Simulation summary

cubic Pt(1 1 0) surface in No. 225, slab thickness = 7.0 Å by DFT (LDA) => workfunction 5.5 eV [observed: work function = 5.4 eV ((110) face)]
cubic CeB6(1 1 1) surface in No. 221, slab thickness = 7.1 Å by DFT (LDA) => workfunction 4.4 eV [observed: work function = 3.44 eV (single crystal, (111) face, 300 K, field-emission retarding potential)]
tetragonal FeCo2Ni3(1 1 0) surface in No. 99, slab thickness = 6.9 Å by AM05 => workfunction 4.4 eV
tetragonal Nd2CuO4(1 0 0) surface in No. 139, slab thickness = 3.9 Å by DFT-r2SCAN (remark: doubtful) => workfunction 4.4 eV
WO2, (100)-oriented slab, about 10 Å thick, with sulfur in place of the outermost oxygen by DFT-PBEsol => workfunction 4.7 eV
Ta2PdS6, W-for-Ta substitution in a sheet, 25% W doping by DFT-PBEsol => workfunction 5.3 eV
monoclinic Ti2PtNiSi2(0 1 0) surface in No. 11, slab thickness = 3.7 Å by DFT-PBE => workfunction 4.5 eV
Ta2NbSi6, (001) film, about 13 Å thick ({0001} on the underlying hexagonal axes), with Hf for the outermost Ta by DFT-PBEsol => workfunction 3.6 eV
CoAl, (001)-oriented slab, thickness: approx. 12 Å, indexing: ordered cell, substitution: Ti for outermost Al by DFT-r2SCAN => workfunction 3.8 eV
orthorhombic Cu3Zn(1 1 0) surface in No. 47, slab thickness = 4.2 Å by DFT-PBEsol => workfunction 4.7 eV
WSe2, Nb-for-W substitution in a sheet, 8.33% Nb doping by DFT (LDA) => workfunction 5.4 eV
Au, (110)-oriented slab, about 9 Å thick, with nickel in place of the outermost gold by DFT-PBE => workfunction 4.7 eV
Ni, (11-20)-oriented slab, about 8 Å thick, with palladium in place of the outermost nickel by DFT-PBE => workfunction 4.8 eV
ZrWC2 in P-6m2, (11-20) surface, 7.7 Å film by DFT-PBEsol => workfunction 3.9 eV
orthorhombic ordered NbAs0.5P0.5(0 1 0) surface in No. 44, slab thickness = 8.5 Å by DFT-PBEsol => workfunction 4.6 eV
hcp Cd in P63/mmc, (0001) surface, 7.9 Å film by DFT-PBE (remark: doubtful: the k-mesh, or the interpolation on it, may be too coarse) => workfunction 4.0 eV [observed: Cd (hcp, P63/mmc): work function = 4.08 eV]
hcp Ru in P63/mmc, (10-10) surface, 7.0 Å film by DFT (LDA) => workfunction 5.2 eV [observed: work function = 4.6 eV (single crystal, (10-10) face, recommended from several methods)]
tetragonal TiNiCu(1 1 0) surface in No. 107, slab thickness = 8.9 Å by DFT-PBE => workfunction 4.5 eV
orthorhombic TiSi(0 1 0) surface in No. 65, slab thickness = 4.2 Å by DFT-PBE => workfunction 3.7 eV
rhombohedral InSbSeTe2 in No. 160, free-standing 2D crystal, layer count 3 by r2SCAN+D3(BJ) (remark: doubtful: the k-mesh, or the interpolation on it, may be too coarse) => workfunction 5.7 eV
orthorhombic PdNiGe2(1 0 0) surface in No. 31, slab thickness = 3.5 Å by DFT-PBE => workfunction 4.7 eV
SrCuNiAs2 in I-4m2, (100) surface, 4.1 Å film by DFT (LDA) => workfunction 3.9 eV
tetragonal KFe2As2(1 0 1) surface in No. 139, slab thickness = 7.1 Å by AM05 => workfunction 3.6 eV
ZrN in P63/mmc, (11-20) surface, 11.1 Å film by DFT-r2SCAN => workfunction 3.9 eV [observed: ZrN (Fm-3m): work function = 3.9 eV]